Simulation summary

rhombohedral Li2CdSnBr6 (space group R3), under biaxial strain of +1.5% in the (10-10) plane, other dimensions fixed | M06-SX | calculated minimum direct band gap 3.855 eV
rhombohedral Bi2Se3, +2.4% strain applied along the [11-20] axis | r2SCAN+D3(BJ) | strain energy per atom 3.265 meV/atom | longitudinal stress in uniaxial tension (+) or compression (−) 1.498 GPa
hexagonal RuB (space group P-6m2), (10-10) in-plane biaxial strain of -2% | PET-OMAD-S (machine-learned potential) | atomic volume 10 Å³ per atom
2H-ZnSe, (10-10) in-plane biaxial strain of -3% | PET-OMAD-S (machine-learned potential) | strain energy per atom 14.56 meV/atom | average in-plane stress (tensile positive) -3.501 GPa
tetragonal SrSiN2 (space group I-42d) | DFT-PBEsol (remark: without LO-TO splitting) | maximum zone-center phonon frequency (no LO-TO splitting) 914 cm⁻¹
tetragonal RhPt3 (space group P4/mmm) | r2SCAN+SOC | average DOS within approximately ±0.2 eV of the Fermi level 1.694 states/eV per atom
wurtzite BeTe (space group P6_3mc), (0001) in-plane biaxial strain of -1.2% | WC | calculated minimum direct band gap 2.873 eV [experimental value: unstrained BeTe (zinc blende, F-43m): smallest direct gap = 4.1 eV (300 K, optical reflection)]
trigonal HfNb5C3N3 (space group P3m1) | DFT-r2SCAN | bulk resistivity at room temperature 71 μΩ·cm
trigonal NaLi2YSb2 (space group P-3m1) | MACE-MPA-0 (machine-learned potential) | E_f -0.8 eV atom⁻¹
cubic TiNH (space group F-43m) | DFT-r2SCAN (remark: without LO-TO splitting) | maximum zone-center phonon frequency (no LO-TO splitting) 1132 cm⁻¹
orthorhombic ZnPInS4 (space group Imma) | PET-MAD-S 1.6+D3(BJ) (machine-learned potential) | lowest zone-center optical phonon frequency (negative if imaginary) -161.5 cm⁻¹
L12 TiPt3, at 8 GPa | DFT-r2SCAN (remark: without LO-TO splitting) | maximum zone-center phonon frequency (no LO-TO splitting) 188 cm⁻¹
orthorhombic CuAu (space group Pmma) | PET-OMAD-S (machine-learned potential) (remark: without LO-TO splitting) | maximum zone-center phonon frequency (no LO-TO splitting) 194 cm⁻¹
Y5Te (space group P4/mmm) | DFT-PBEsol | atomic volume 29 Å³ per atom
trigonal MgYAlSn2 (space group P3m1) | DFT-r2SCAN (remark: without LO-TO splitting) | maximum zone-center phonon frequency (no LO-TO splitting) 258 cm⁻¹
trigonal Mg3Cu3S4Te2 (space group P3m1) | DFT-PBEsol | atomic volume 22 Å³ per atom
trigonal Cd2ZnTe3 (space group P3m1) | CHGNet 0.3.0 (machine-learned potential) | atomic volume 34 Å³ per atom
tetragonal Ga3B4P7 (space group I-4m2), under biaxial strain of -3% in the (100) plane, other dimensions fixed | MACE-MPA-0 (machine-learned potential) (remark: without LO-TO splitting) | maximum zone-center phonon frequency (no LO-TO splitting) 553 cm⁻¹
orthorhombic LuTaO4 (space group Cmc2_1) | DFT-PBEsol | lowest zone-center optical phonon frequency (negative if imaginary) 62.20 cm⁻¹ | average electronic part of the relative permittivity 4.821 | n_avg (long-wavelength limit, mean over directions) 2.196 [experimental value: LuTaO4 (M'-type fergusonite, P2/a, P2/c): electronic permittivity = 4.18 (ceramic, 300 K, infrared reflectivity fit)]
InGa2AlP4 (space group P-42m), +1% biaxial strain in the (001) plane, other dimensions held | DFT-HSE06 | calculated minimum direct band gap 2.130 eV
CaAu2Al (space group R-3m) | DFT-r2SCAN | resistivity–mean free path product in the basal plane 8.286 10⁻¹⁶ Ω m² | ρλ along the c-axis 26.57 10⁻¹⁶ Ω m²
tetragonal Mg3RhAg2 (space group P4/mmm) | PBEsol+DMFT | largest long-lived d-shell local moment in the paramagnetic state 0.033 Bohr magnetons | largest instantaneous d-shell moment m_inst 0.944 Bohr magnetons | mass enhancement factor 1.026
trigonal InGaN2 (space group P3m1), -2% strain applied along the [0001] axis | PET-OMAD-S (machine-learned potential) | lowest zone-center optical phonon frequency (negative if imaginary) 102.0 cm⁻¹
AgAlS2 (space group P-4m2), at 1 GPa | DFT-PBEsol | lowest zone-center optical phonon frequency (negative if imaginary) 63.34 cm⁻¹ | average electronic part of the relative permittivity 6.155 | n_avg (long-wavelength limit, mean over directions) 2.481 | optical birefringence (extraordinary minus ordinary) 0.139 [experimental value: AgAlS2 (chalcopyrite, I-42d) at ambient pressure: refractive index = 2.3]
monoclinic La4SnGe3 (space group Cm), (010) in-plane biaxial strain of -1% | PET-OMat-S (machine-learned potential) | atomic volume 28 Å³ per atom
CaGa2S3Se (space group P1) | DFT-HSE06 | lowest zone-center optical phonon frequency (negative if imaginary) 82.87 cm⁻¹
tetragonal SnSbO2I (space group I4mm) | SevenNet-0 (machine-learned potential) | lowest zone-center optical phonon frequency (negative if imaginary) 21.30 cm⁻¹
tetragonal Y8Si5C (space group I-4) | DFT-PBEsol (remark: without LO-TO splitting) | maximum zone-center phonon frequency (no LO-TO splitting) 355 cm⁻¹
trigonal NaLiMgS2 (space group P3m1) | TASK (remark: doubtful) | hole effective mass (harmonic mean over directions) 1.278 m₀
tetragonal TiSnO4 (space group I-4m2) | r2SCANh+SOC | calculated bandgap 3.6 eV
monoclinic Cd2Ge2AsP3 (space group C2), -1% strain applied along the [100] axis | vdW-DF-cx | atomic volume 23 Å³ per atom
fluorite CdF2 (space group Fm-3m) | AK13 | calculated bandgap 5.1 eV [experimental value: band gap = 8.0 eV (approximate value)]